Task: estimate the DD-RSH-CAM result for Ag2Ga2S3Te in C2, no. 5 ((001)-plane biaxial strain: +3%, cell clamped out of plane).
Answer: calculated lowest direct bandgap 2.072 eV

Q: What does mBJ give for InSbO4 in Cmcm?
A: The calculated lowest direct bandgap is 3.180 eV.

Q: What does B1WC give for Ga2S2Te in Cc, no. 9 (-1.5% uniaxial strain parallel to [100])?
A: The calculated lowest direct bandgap is 2.667 eV.

Task: estimate the TPSS result for SrMg5As4 in P-3m1.
Answer: calculated lowest direct bandgap 1.383 eV

Q: What does BEEF-vdW give for spinel CdAl2O4 (+1.5% [110]/[001] shear strain)?
A: The calculated lowest direct bandgap is 2.723 eV.

Task: estimate the HSE06 result for Ca4PSbO in I4mm, no. 107.
Answer: calculated lowest direct bandgap 2.082 eV

Task: estimate the HSE06 result for Al2S3 in Imm2, no. 44 (using the Al2Se3 cell parameters).
Answer: calculated lowest direct bandgap 3.255 eV
As measured, unstrained Al2S3 (α, P61) has a band gap of 4.1 eV (300 K).

Q: What does LDA give for ε-In2S3 (+4.5% [0001]/[1-100] shear strain)?
A: The calculated lowest direct bandgap is 0.771 eV.
When unstrained In2S3 (β, I41/amd) is measured, the smallest direct gap is 2.0 eV (300 K, optical).

Task: estimate the rVV10 result for YHgO6I in P312, no. 149.
Answer: calculated lowest direct bandgap 1.224 eV

Q: What does GLLB-SC give for cristobalite-type AlPO4 in I-4, no. 82 (+0.75% uniaxial strain parallel to [100])?
A: The calculated lowest direct bandgap is 10.36 eV.

Q: What does HSE06 give for In3AlAs2Sb2 in Pmm2, no. 25 (+2% uniaxial strain parallel to [010])?
A: The calculated lowest direct bandgap is 0.297 eV.

Task: estimate the HSE06 result for SrBiAsO6 in P312.
Answer: calculated lowest direct bandgap 3.321 eV

Q: What does r²SCAN give for Ta2O5 in C2/m, no. 12 (at 9 gigapascals)?
A: The calculated lowest direct bandgap is 2.663 eV.
In experiments on Ta2O5 (Amm2) at ambient pressure, the band gap is 4.0 eV (powder, diffuse reflectance).

Q: What does HSE06 give for GaAl4PSb4 in R3m, no. 160?
A: The calculated lowest direct bandgap is 0.781 eV.

Q: What does GW (G₀W₀@r2SCAN) give for ordered Ge0.2Si0.8 in I-4m2, no. 119 (at 1 gigapascals)?
A: The calculated lowest direct bandgap is 1.130 eV.

Q: What does HSE06+D3(BJ) give for BiSbSTe2 in Cm, no. 8 (-1% uniaxial strain parallel to [010])?
A: The calculated lowest direct bandgap is 0.832 eV.

Q: What does HSE06 give for Hf2GeSiO8 in Cmm2 (on the lattice of Hf2SnSiO8)?
A: The calculated lowest direct bandgap is 4.209 eV.

Q: What does MS1 give for CaH4O2BrCl in Imm2, no. 44?
A: The calculated lowest direct bandgap is 5.722 eV.

Task: estimate the HSE06 result for Ba4Y3BiO10 in P1, no. 1.
Answer: calculated lowest direct bandgap 4.427 eV

Q: What does r2SCANh give for Ca2LaNbO6 in R3, no. 146 ((0001) biaxial strain, ε = -2%)?
A: The calculated lowest direct bandgap is 5.162 eV.

Q: What does TASK give for B2NP in P-4m2 (-1% uniaxial strain along [001])?
A: The calculated lowest direct bandgap is 0.712 eV.

Q: What does r2SCAN50+SOC give for ordered Sn0.5Si0.5O2 in C2221, no. 20?
A: The calculated lowest direct bandgap is 8.451 eV.

Q: What does HSE06 give for SrSiO3 in R3m, no. 160 (using the SrCO3 cell parameters)?
A: The calculated lowest direct bandgap is 4.157 eV.

Q: What does mBJ give for YAuS2 in R-3m, no. 166?
A: The calculated lowest direct bandgap is 3.171 eV.